Simulation summary

Compound	Symmetry	Case	Theory	Remark	Result	expt.
Mg2SiO4	P-3m1	-2.4% uniaxial strain along [1-100]	SevenNet-l3i5 (machine-learned potential)	-	V/N 11 Å³/atom	unstrained Mg2SiO4 (Pnma): volume 10.34 Å³/atom (296 K, diffraction)
Sn$_7$S$_2$Se$_2$Te$_3$	R-3m	-	GGA-PBEsol	-	bulk modulus 53 GPa	-
Cs$_2$SeF$_2$Br$_2$Cl$_2$	Fmmm	-	GGA-PBEsol	doubtful: the cell and its end members may not have kept one structure	Cs$_2$SeF$_2$Cl$_4$–Cs$_2$SeF$_2$Br$_4$ mixing energy (I4/mmm endmembers as reference) 0.810 meV atom⁻¹	-
CaPtZn$_2$	P4/mmm	-	BLYP	-	V/N 19 Å³/atom	-
VRuIrGa	F-43m	-	LDA	-	V/N 13 Å³/atom	-
YSeH	P6$_3$/mmc	-	r²SCAN	-	V/N 17 Å³/atom	-
Ti3Cu4Si2	P-62m	on the lattice of Ti3Cu4Ge2	r²SCAN	-	electronic DOS in a window of about ±0.2 eV centered on the Fermi energy 0.469 states/eV per atom	-
Sb2S2Te	R-3m	-1.5% biaxial strain in the (0001) plane	rev-vdW-DF2	-	V/N 27 Å³/atom	-